DFT results

CdClI (C2/m, monoclinic) | vdW-DF2 | atomic volume 33.8 Å^3/atom
wurtzite GeC (P6$_3$mc, hexagonal) | GAM | atomic volume 12.1 Å^3/atom
M'-LuTaO$_4$ (P2/c, monoclinic) | r2SCAN | atomic volume 12.0 Å^3/atom [experiment: volume = 11.92 Å³/atom (diffraction)]
RbKH$_2$I$_4$ (I422, tetragonal), ordering with I422 symmetry, 100% of pairs unlike | PBEsol | atomic volume 35.2 Å^3/atom